{"compound": "Mg₂Cd₂SSe₃", "space_group": "P3m1", "method": "HSE", "theoretical E_gap [eV]": 2.25}
{"compound": "Cu₂CdSiS₂Se₂", "space_group": "Fmm2", "system": "at a pressure of 2 GPa", "method": "GGA-PBEsol", "theoretical E_gap [eV]": 0.83}
{"compound": "ZrMoS3Te", "space_group": "P3m1", "method": "HSE06+D3(BJ)", "theoretical E_gap [eV]": 0.00}
{"compound": "GaAl₃N₄", "space_group": "Amm2", "system": "uniaxially strained by +2% along [100]", "method": "evGW0@PBEsol", "theoretical E_gap [eV]": 4.59, "experiment": "Al0.75Ga0.25N (alloy, wurtzite, P63mc): band gap = 5.25 eV (film, 300 K, deep-UV photoluminescence)"}
{"compound": "FrLiHgTeSe", "space_group": "C2221", "method": "GGA-PBEsol", "theoretical E_gap [eV]": 0.72}
{"compound": "Ni₃IrCo₄", "space_group": "C222", "method": "HISS", "remark": "doubtful: the cell isn't fully relaxed", "theoretical E_gap [eV]": 0.00}
{"compound": "NaScOsH₆", "space_group": "F4̄3m", "method": "HLE16", "theoretical E_gap [eV]": 2.66}
{"compound": "WPt5", "space_group": "P-62m", "system": "at 1.5 GPa", "method": "r²SCAN", "theoretical E_gap [eV]": 0.00}
{"compound": "V₉TiRe₂", "space_group": "Cmmm", "method": "HSE", "theoretical E_gap [eV]": 0.00}
{"compound": "BaYO₂Cl", "space_group": "P4mm", "method": "r²SCAN", "theoretical E_gap [eV]": 3.87}
{"compound": "CuAg₂C₃N₃Se₃", "space_group": "Cm", "method": "r²SCAN+D4", "theoretical E_gap [eV]": 2.03}
{"compound": "ZrWS₂Te₂", "space_group": "P3m1", "system": "in the unit cell of TiWS₂Te₂", "method": "HSE", "theoretical E_gap [eV]": 0.00}
{"compound": "LaGaAl₃", "space_group": "I4mm", "method": "HSE", "theoretical E_gap [eV]": 0.00}
{"compound": "Sr2MnTeO6", "space_group": "I4/m", "method": "PBE0-1/3", "remark": "not the ground state", "theoretical E_gap [eV]": 3.75}
{"compound": "NiRhF₆", "space_group": "R3̄", "system": "-2.4% equibiaxial strain in (0001)", "method": "PBEsol+DMFT", "theoretical E_gap [eV]": 1.12}
{"compound": "CaSnF6", "space_group": "C2/m", "method": "DSH", "theoretical E_gap [eV]": 12.96}